{"compound": "B2NP", "space_group": "P-6m2", "method": "DFT (LDA)", "V/N [Å3/atom]": 11.8}
{"compound": "CsSnIBr2", "space_group": "P4/mmm", "system": "+1% uniaxial strain along [110]", "method": "DFT-PBE", "theoretical minimum direct band gap [eV]": 0.501, "lab value": "unstrained CsSnIBr2 (alloy, Pm-3m): band gap 1.65 eV (optical absorption onset)"}
{"compound": "Ba2CaV3O9", "space_group": "C2/m", "method": "PBE+U", "maximum spin magnetic moment on a single atom [μB]": 1.050}
{"compound": "chromium trifluoride", "space_group": "R-3c", "system": "spins alternating (10-10) planes", "method": "PBEsol+U", "net spin moment [Bohr magnetons per atom]": 0.00}
{"compound": "w-boron nitride", "space_group": "P6_3mc", "system": "-2% biaxial strain in the (10-10) plane", "method": "DFT-PBE", "theoretical band gap [eV]": 5.26, "lab value": "unstrained BN (phase not stated): band gap 6.0 eV"}
{"compound": "HgPbSTe", "space_group": "R3m", "method": "DFT (LDA)", "θD^el [K]": 165.0}
{"compound": "GaGe3", "space_group": "Fm-3m", "method": "DFT-r2SCAN", "V/N [Å3/atom]": 18.5}
{"compound": "monoclinic silver(I) carbonate", "method": "HSE06@PBE", "theoretical band gap [eV]": 1.80, "lab value": "band gap 2.5 eV (monoclinic)"}
{"compound": "tungsten diselenide", "system": "sheet", "method": "WC", "CBM effective mass [m_e]": 0.32}
{"compound": "cadmium(II) chloride", "space_group": "R-3m", "system": "+1% uniaxial strain along [11-20]", "method": "PBE+D3(BJ)", "V/N [Å3/atom]": 25.1, "lab value": "unstrained CdCl2 (R-3m): volume 24.94 Å³/atom (diffraction)"}
{"compound": "Cu2AuIn", "space_group": "F-43m", "method": "SCAN", "V/N [Å3/atom]": 15.3}
{"compound": "ReMoO6", "space_group": "P42_12", "system": "on the lattice of WMoO6", "method": "DFT-PBEsol", "density of states N(E) averaged over approximately EF ± 0.4 eV [states/eV per atom]": 0.220}
{"compound": "zirconium diselenide", "system": "sheet, -1.2% uniaxial strain along a shortest lattice vector", "method": "DFT-PBEsol", "remark": "without LO-TO splitting", "highest Γ-point phonon frequency [cm-1]": 260}
{"compound": "4H-ZnS", "space_group": "P63mc", "method": "vdW-DF-C09", "V/N [Å3/atom]": 19.8, "lab value": "volume 19.81 Å³/atom (4-layer polytype, diffraction)"}
{"compound": "BaSrHf2O6", "space_group": "Fm-3m", "method": "DFT-r2SCAN", "ΔE relative to the P4/mmm ordered structure (33% unlike pairs) [meV per atom]": 3.810}
{"compound": "MgZn3O4", "space_group": "Cc", "method": "DFT-r2SCAN", "V/N [Å3/atom]": 11.9}